We ran G₀W₀@r2SCAN on tetragonal zircon BiVO4 (space group I41/amd) (start: r²SCAN) and found that its minimum direct G0W0 band gap (r2SCAN starting point) is 4.30 eV and its G₀W₀/r²SCAN gap difference E_g(direct) − E_g(fundamental) is 0.00 eV.
We ran G₀W₀@r2SCAN on dimagnesium silicide (space group Fm-3m, #225) (start: r²SCAN) and found that its minimum direct G0W0 band gap (r2SCAN starting point) is 2.71 eV and its G₀W₀/r²SCAN gap difference E_g(direct) − E_g(fundamental) is 1.93 eV. Experiment gives it a smallest direct gap of 2.27 eV (antifluorite, E0 transition at k = 0, tentative assignment, electroreflectance).
We ran G₀W₀@r2SCAN on ZrSnO4 (space group P2/c, #13) (start: r²SCAN) and found that its minimum direct G0W0 band gap (r2SCAN starting point) is 5.80 eV and its G₀W₀/r²SCAN gap difference E_g(direct) − E_g(fundamental) is 0.09 eV.
We ran G₀W₀@r2SCAN on potassium metaplumbate (space group Cmc2_1, #36) (start: r²SCAN) and found that its minimum direct G0W0 band gap (r2SCAN starting point) is 3.57 eV and its G₀W₀/r²SCAN gap difference E_g(direct) − E_g(fundamental) is 0.02 eV.
We ran G₀W₀@r2SCAN on GeSe2 (space group Fdd2) (start: r²SCAN) and found that its minimum direct G0W0 band gap (r2SCAN starting point) is 2.96 eV and its G₀W₀/r²SCAN gap difference E_g(direct) − E_g(fundamental) is 0.04 eV. Measurements on GeSe2 (P21/c) find a band gap of 2.5 eV (crystalline).
When tetradymite-type Sb2Te2Se (start: r²SCAN) is calculated with G₀W₀@r2SCAN, the minimum direct G0W0 band gap (r2SCAN starting point) is 0.42 eV and the G₀W₀/r²SCAN gap difference E_g(direct) − E_g(fundamental) is 0.00 eV. When it is measured, the band gap is 0.34 eV (296 K, optical transmission).
When Al2Si2O7 (space group C2/c, #15) (start: r²SCAN) is calculated with G₀W₀@r2SCAN, the minimum direct G0W0 band gap (r2SCAN starting point) is 8.88 eV and the G₀W₀/r²SCAN gap difference E_g(direct) − E_g(fundamental) is 0.00 eV.
When dolomite-type CaSn(BO3)2 (start: r²SCAN) is calculated with G₀W₀@r2SCAN, the minimum direct G0W0 band gap (r2SCAN starting point) is 7.38 eV and the G₀W₀/r²SCAN gap difference E_g(direct) − E_g(fundamental) is 0.35 eV.